At the HSE03 level, CrRh2Sn [I4/mmm] (+2% uniaxial strain along [110]) shows a magnetic moment per atom of 0.00 μB per atom.

According to optPBE-vdW, orthorhombic ZrPSe [Immm, No. 71] has an atomic volume of 19.7 Å3/atom.

At the PBEsol level, tetragonal ruthenium nickel silicide RuNiSi$_{2}$ [P4mm, No. 99] shows a bulk modulus of 215 GPa.

At the PBEsol level, monoclinic calcium rhodium carbide Ca$_{3}$RhC$_{4}$ [C2/m, No. 12] shows a ΔE$_{f}$ of -0.17 eV per atom.

At the PET-MAD-S 1.6 (machine-learned potential) level, cubic lithium magnesium zinc arsenide Li$_{4}$MgZn$_{3}$As$_{4}$ [P-43m, No. 215] shows a Hill-averaged shear modulus G$_{H}$ of 44.14 GPa, a Hill Young's modulus E$_{H}$ of 104.5 GPa, a highest phonon frequency at q = 0 for the cell used in the calculation of 403.2 cm⁻¹, a ΔE$_{mix}$ vs. F-43m LiMgAs and F-43m LiZnAs of 12.24 meV/atom, a Poisson's ratio from the Hill-averaged bulk and shear moduli of 0.183 and a polycrystalline longitudinal sound velocity of 5.161 km s⁻¹.

According to vdW-DF3-opt2, cubic iridium platinum silicide IrPtSi [F-43m, No. 216] has a ΔE$_{f}$ of -0.64 eV per atom.

According to PET-OMat-S (machine-learned potential), monoclinic Si$_{4}$GeSn$_{3}$ [Cm, No. 8] has a lowest optical phonon frequency at Γ (imaginary shown as negative) of 53.60 cm⁻¹.

At the GLLB-SC level, trigonal hafnium tin sulfide HfSnS$_{4}$ [P3m1, No. 156] (+4.5% [1-100] uniaxial strain, lateral dimensions fixed) shows a calculated smallest valence-to-conduction band gap at the same k-point of 2.854 eV.

At the LDA level, orthorhombic CoRh$_{2}$Ni$_{3}$Zn$_{6}$ intermetallic [Immm, No. 71] (remark: doubtful: it includes the strain energy of another functional's geometry) shows a ΔE$_{mix}$ vs. Fm-3m RhNiZn$_{2}$ and Fm-3m CoNiZn$_{2}$ of 3.905 meV/atom.

According to r2SCAN, Na2ScSbS4 [P2/m] (on the lattice of Na2ScSbSe4) has an average nearest-neighbor distance of 2.796 Å and a mean bond length between the S site and its 6 nearest neighbours of 2.914 Å.

According to PBEsol, cubic SrMgAgBi intermetallic [F-43m, No. 216] has a Hill-averaged shear modulus G$_{H}$ of 7.53 GPa, a Hill Young's modulus E$_{H}$ of 21.30 GPa, an elastic stiffness coefficient c$_{11}$ of 66.86 GPa, an elastic stiffness coefficient c$_{12}$ of 29.08 GPa, an elastic stiffness coefficient c$_{44}$ of 3.61 GPa and a Poisson's ratio from the Hill-averaged bulk and shear moduli of 0.415.

According to HSE06, hexagonal MnB$_{2}$ (manganese diboride) [P6$_{3}$/mmc, No. 194] (remark: doubtful) has an atomic volume of 8.5 Å3/atom. As measured, MnB2 (P6/mmm) has a volume of 7.93 Å³/atom (diffraction).